First-principles data

When monoclinic Cu2GeS3 (space group Cc) (+1.5% biaxial strain in the (010) plane) is calculated with HSE06, the volume per atom is 19.0 Å^3/atom.

When KNO2 (Cm) is measured, the volume is 18.41 Å³/atom (diffraction). We ran LDA on KNO2 (space group Imm2) and found that its volume per atom is 16.7 Å^3/atom.